First-principles data

1. monoclinic Cr$_2$AlInSe$_6$ (Cm), in the ferromagnetic phase: sX-LDA calculated electronic band gap 0.22 eV
2. hexagonal LaTlSeTe (P-6m2), (0001) in-plane biaxial strain of -1.6%: PBE0 calculated electronic band gap 2.44 eV
3. thiourea (CH$_4$N$_2$S) (Pnma), under 2 GPa pressure: r2SCAN+D4 volume 9.4 Å³/atom; vs experimental value: CH4N2S (Pnma) at ambient pressure: volume = 11.27 Å³/atom (diffraction)
4. orthorhombic Co$_4$PtNi (Pmm2): HSE12 (remark: doubtful: the cell isn't fully relaxed) volume 12.8 Å³/atom
5. Co2AlSi (Fm-3m), spins alternating (001) planes: WC (remark: doubtful: it includes the strain energy of another functional's geometry) energy relative to the ferromagnetically initialized state 25.71 meV per Co atom
6. cubic HfNbF$_6$ (Fm-3m), (111) in-plane biaxial strain of +0.5%: DFT-LDA density of states within about 0.2 eV of the Fermi energy 1.260 states/eV per atom
7. monoclinic Mg$_4$In$_4$Ga (Cm): OFR2 density of states within about 0.2 eV of the Fermi energy 0.408 states/eV per atom
8. hexagonal InBi (P-6m2), +1% [0001] uniaxial strain: PET-OMAD-S (machine-learned potential) (remark: doubtful: it relaxed to a cell whose proportions differ from the given one's by over 8%) volume 28.4 Å³/atom; vs experimental value: unstrained InBi (P4/nmm): volume = 29.88 Å³/atom (diffraction)
9. Pt2NiZn (Pmmm), no spin: r2SCAN-L density of states within about 0.4 eV of the Fermi energy 1.290 states/eV per atom, ΔE relative to the ferromagnetic (FM) start 89.77 meV per Ni atom
10. Ca2PbBiO6 (R3), -1.5% biaxial strain in the (10-10) plane: r2SCAN meta-GGA volume 14.4 Å³/atom
11. Mn4ZnGaC2 (P-6m2): MACE-MPA-0 (machine-learned potential) (remark: without LO-TO splitting) top zone-centre optical mode 531 cm⁻¹
12. beta-Cr2N (P-31m), -1.6% uniaxial strain along [0001]: CHGNet 0.3.0 (machine-learned potential) volume 9.6 Å³/atom; vs experimental value: unstrained Cr2N (P-31m): volume = 9.97 Å³/atom (diffraction)
13. monoclinic SrCoAl$_2$ (P2$_1$/m): r2SCAN meta-GGA ⟨d$_{NN}$⟩ (Co site, 6-fold coordination) 2.464 Å
14. orthorhombic In$_4$NSb$_3$ (I222): r2SCAN meta-GGA density of states within about 0.2 eV of the Fermi energy 0.428 states/eV per atom
15. monoclinic Au$_7$Al$_3$ (C2/m): PET-OMat-S (machine-learned potential) bulk modulus B 85 GPa
16. trigonal Hf$_2$Sn$_3$S$_4$Se$_6$ (P3m1), (0001) in-plane biaxial strain of -1.5%: rev-vdW-DF2 calculated electronic band gap 0.18 eV
17. cubic SiH$_4$ (I-43m), (111) in-plane biaxial strain of -2.4%: optPBE-vdW volume 13.5 Å³/atom
18. triclinic C$_4$H$_4$N$_2$O$_3$ (P-1), under 1.5 GPa pressure: HSE06+D3 largest N–ligand distance in the first coordination shell 1.035 Å, ΔV/V$_0$ -6.460 %
19. Ge2Si11C (Imm2), at 12 GPa: r2SCAN meta-GGA calculated electronic band gap 0.00 eV
20. K2SI3Br3 (Fmm2), +1.6% biaxial strain in the (001) plane: r2SCAN+D3(BJ) (remark: doubtful) orientationally averaged effective hole mass (harmonic average) 0.843 m₀
21. tetragonal Zr$_4$CrFe$_3$ (P4/mmm): DFT (PBEsol) formation energy per atom -0.12 eV per atom
22. MgNi2O3 (C2/m): PBEsol+DMFT calculated electronic band gap 4.83 eV
23. tetragonal La$_2$Pd$_2$Sn (P4/mbm): DFT (PBEsol) bulk modulus B 84 GPa
24. monoclinic BiSbSi$_2$O$_7$ (C2): HSE06 hybrid DFT calculated electronic band gap 3.35 eV